Calculated properties

Calculations on dimanganese boride (#2) with DFT (r2SCAN) yield a volume of 10.7 Å³ per atom. As measured, Mn2B (I4/mcm) has a volume of 9.29 Å³/atom (diffraction).

With DFT (r2SCAN), we obtain for KZr5O2N4 (R-3m) a volume of 12.8 Å³ per atom.

Calculations on Na2Mg2Zr6Al2N3 (#164) with DFT (r2SCAN) yield a volume of 19.2 Å³ per atom.

Calculations on orthorhombic indium molybdate with DFT (r2SCAN) yield a volume of 18.5 Å³ per atom.

Calculations on Mo4ZnSnB4 (#21) with DFT (r2SCAN) yield a volume of 12.9 Å³ per atom.

With DFT (r2SCAN), we obtain for Al5V5O20·H2O (#1) a volume of 18.6 Å³ per atom.

Calculations on Y3IrC (Cmcm) with DFT (r2SCAN) yield a volume of 21.2 Å³ per atom.

Calculations on Cs6RhPd23Te12 (#8) with DFT (r2SCAN) yield a volume of 25.3 Å³ per atom.

Calculations on ZnMn2N3 (R3m) with DFT (r2SCAN) yield a volume of 9.7 Å³ per atom.

Calculations on PdAsP (P213) with DFT (r2SCAN) yield a volume of 17.0 Å³ per atom.

With DFT (r2SCAN), we obtain for ordered Hf0.75Zr0.25O2 (#121) a volume of 11.2 Å³ per atom.

With r²SCAN+rVV10, we obtain for Mo2SiO8 (C2221) a volume of 16.0 Å³ per atom.

With r²SCAN+rVV10, we obtain for Tl11Nb8Se16 (#160) a volume of 24.7 Å³ per atom.

With DFT (r2SCAN), we obtain for ZrBi2 (#140) a volume of 26.7 Å³ per atom.

With hybrid DFT (HSE06), we obtain for stishovite (silica) a volume of 7.8 Å³ per atom. Experimentally, it has a volume of 7.75 Å³/atom (diffraction).

With DFT (r2SCAN), we obtain for Mg2As2O7 (P21/c) a volume of 11.3 Å³ per atom. In the lab, Mg2As2O7 (C2/m) shows a volume of 11.77 Å³/atom (diffraction).

With DFT (r2SCAN), we obtain for Re3MnIr4 (#25) a volume of 14.1 Å³ per atom.

Calculations on RbCa23BiZr3O32 (#42) with r²SCAN0 yield a volume of 14.7 Å³ per atom.

Calculations on MgBe2Te3 (#36) with r²SCAN+rVV10 yield a volume of 25.7 Å³ per atom.

With DFT (r2SCAN), we obtain for PrNiSiN (P4/nmm) a volume of 14.9 Å³ per atom.

Calculations on Sc2BrF5 (#123) with DFT (r2SCAN) yield a volume of 18.9 Å³ per atom.

Calculations on Cr3PtN (#2) with DFT (r2SCAN) yield a volume of 12.1 Å³ per atom.

Calculations on LuY4Co4Al3 (Pmc21) with DFT (r2SCAN) yield a volume of 19.4 Å³ per atom.

Calculations on HfAl4C4 (#164) with r²SCANh yield a volume of 11.6 Å³ per atom.

Calculations on NaBa3BiO6 (#167) with DFT (PBEsol) yield a volume of 16.9 Å³ per atom.

With DFT (r2SCAN), we obtain for YScN2 (#166) a volume of 13.0 Å³ per atom.

Calculations on La4Pd2ThTe8 (Pm) with r²SCAN+rVV10 yield a volume of 31.8 Å³ per atom.

Calculations on silver gallium telluride (#115) with DFT (r2SCAN) yield a volume of 30.7 Å³ per atom. When AgGaTe2 (I-42d) is measured, the volume is 29.51 Å³/atom (diffraction).

With DFT (r2SCAN), we obtain for La2BeO4 (#139) a volume of 12.2 Å³ per atom.

Calculations on Ba3Ga2N4 (#52) with DFT (r2SCAN) yield a volume of 18.2 Å³ per atom. In the lab, it shows a volume of 18.23 Å³/atom (diffraction).

With r²SCAN+rVV10, we obtain for KZr6AlSi9Te2 (#115) a volume of 19.3 Å³ per atom.

Calculations on Be2In3Al2Si2N9 (Pna21) with DFT (r2SCAN) yield a volume of 10.8 Å³ per atom.